Calculated properties

formula  space group  case  functional  remark  result  lab value
Sn4SSe3  P4/mmm  -  SevenNet-l3i5 (machine-learned potential)  -  formation energy -0.42 eV per atom  -
Ga2TeSe  #187  P = 2 GPa  MACE-MPA-0+D3(BJ) (machine-learned potential)  without LO-TO splitting  highest zone-center phonon 281 cm⁻¹  -
W2SSe3  #187  P-6m2 site ordering, fraction of unlike pairs = 15%  GFN1-xTB (tight binding)  -  energy relative to the P3m1 order -7.170 meV/atom  -
ZrTaWSi6  P2  -0.75% uniaxial strain along [010]  PBEsol  -  volume 14.5 Å³ per atom  -
L21 Ni2MnIn  -  -  CHGNet 0.3.0 (machine-learned potential)  -  volume 13.9 Å³ per atom  volume 14.01 Å³/atom (diffraction)
cubic lanthanum aluminum oxide  #221  +0.75% biaxial strain parallel to (001)  LDA  without LO-TO splitting  highest zone-center phonon 719 cm⁻¹  -
Sc2Al3In3O12  #146  -  RPBE  -  computed smallest direct gap 3.311 eV  -
cubic perovskite cesium cadmium trichloride  -  +1% biaxial strain parallel to (001)  LDA  -  volume 27.0 Å³ per atom  unstrained CsCdCl3 (Pm-3m): volume 28.12 Å³/atom (diffraction)
Pt2SSe2Te  #6  -2.4% biaxial strain parallel to (100)  PBE+D3(BJ)  -  lattice constant a 5.118 Å; lattice constant b 3.700 Å; lattice constant c 6.401 Å; density 9.695 g/cm³; mean distance to the nearest neighbour 2.474 Å; shortest distance from Pt to its first shell of neighbours 2.376 Å  -
ZnSn2O3  -  2D slab  PBE  -  electron affinity 2.89 eV  -
orthorhombic tridymite (silicon(IV) oxide)  #20  -1% biaxial strain parallel to (001)  HSE06@PBE  -  computed band gap 7.44 eV  unstrained SiO2 (quartz, P3121): band gap 9.0 eV (approximate)
InCuSn  I4/mmm  -  PBE  -  density of states within about 0.2 eV of the Fermi level 0.354 states/eV per atom  -